Calculations on Tc5Ge2As5 in P-4n2, #118 with r2SCAN+rVV10 yield a formation energy from the elements of -0.27 eV/atom.
Calculations on silver sulphide in Cmcm, #63 with HSE06 yield a formation energy from the elements of -0.15 eV/atom. When Ag2S (P21/c) is measured, the formation enthalpy is -32 kJ/mol (298 K, thermochemical tables).
With r2SCAN+rVV10, we obtain for Ge2ON2 in Cmc2_1, #36 a formation energy from the elements of -0.70 eV/atom.
With r²SCAN, we obtain for Ti2B3 in Cmcm, #63 a formation energy from the elements of -1.03 eV/atom.
Calculations on ThZr2N4 in Pnma, #62 with r²SCAN yield a formation energy from the elements of -1.82 eV/atom.
With r²SCAN, we obtain for AgGa11O12F12 in C2, #5 a formation energy from the elements of -2.26 eV/atom.
Calculations on K3PtO4 in Pnnm, #58 with r²SCAN yield a formation energy from the elements of -1.17 eV/atom.
With r2SCAN+rVV10, we obtain for NaYGaSbO6 in Pc, #7 a formation energy from the elements of -2.43 eV/atom.
With r²SCAN, we obtain for NbGa2 in I4_1/amd, #141 a formation energy from the elements of -0.34 eV/atom.
Calculations on Ir3Te6S2 in R-3, #148 with r²SCAN yield a formation energy from the elements of -0.18 eV/atom.
With PBE0, we obtain for Tl11CuPa4F32 in Cm a formation energy from the elements of -2.95 eV/atom.
With r2SCAN+rVV10, we obtain for LiGdHg22Cd8S32 in P-42m, #111 a formation energy from the elements of -0.44 eV/atom.
Calculations on EuIn15Te7Se16I in P1, #1 with r2SCANh yield a formation energy from the elements of -0.72 eV/atom.
With r²SCAN, we obtain for PtCu2Au5 in P4/mmm, #123 a formation energy from the elements of -0.04 eV/atom.
With r²SCAN, we obtain for copper monosulfide in R-3m, #166 a formation energy from the elements of -0.25 eV/atom. As measured, CuS (covellite, P63/mmc) has a formation enthalpy of -53.1 kJ/mol (298.15 K).
Calculations on Zr3C2Sb2 in P-3m1 with r²SCAN yield a formation energy from the elements of -0.80 eV/atom.
Calculations on Ho3ScS6 in Ia-3, #206 with r²SCAN yield a formation energy from the elements of -2.35 eV/atom.
Calculations on chopinite Mg3(PO4)2 in P21/c with r²SCAN yield a formation energy from the elements of -2.85 eV/atom. When it is measured, the formation enthalpy is -3780.7 kJ/mol, or -3.0142 eV/atom (298 K).
With r²SCAN, we obtain for CoPt2Zn in P4/mmm, #123 a formation energy from the elements of -0.37 eV/atom.
Calculations on Lu2Os in I4/mmm, #139 with r²SCAN yield a formation energy from the elements of -0.35 eV/atom.
Calculations on KNa2Cu2AgAs2 in C2/m, #12 with r²SCAN yield a formation energy from the elements of -0.42 eV/atom.
Calculations on Li12Ge2S5 in R-3m with r²SCAN yield a formation energy from the elements of -1.24 eV/atom.
With r²SCAN, we obtain for CaSmHf8C3N7 in P2/m, #10 a formation energy from the elements of -1.69 eV/atom.
Calculations on LaAcO2 in R-3m, #166 with r²SCAN yield a formation energy from the elements of -2.92 eV/atom.
Calculations on K2Ni2Si2O7 in P-31m, #162 with r2SCANh yield a formation energy from the elements of -2.33 eV/atom.
With rev-vdW-DF2, we obtain for HgC12F23 in P-1, #2 a formation energy from the elements of -1.12 eV/atom.
With r²SCAN, we obtain for LaNiRhGa2 in P4/nmm, #129 a formation energy from the elements of -0.74 eV/atom.
Calculations on La10Al2N5 in P4/mmm with r²SCAN yield a formation energy from the elements of -1.04 eV/atom.
Calculations on Ge4SiSb3 in R3m with optB86b-vdW yield a formation energy from the elements of 0.12 eV/atom.
With r²SCAN, we obtain for Ba4V2O8Te in R-3m, #166 a formation energy from the elements of -2.94 eV/atom.
Calculations on Nb2N3 in Ia-3, #206 with r²SCAN yield a formation energy from the elements of -1.06 eV/atom.
With r²SCAN, we obtain for Li2NiZnSb2 in I-42d, #122 a formation energy from the elements of -0.40 eV/atom.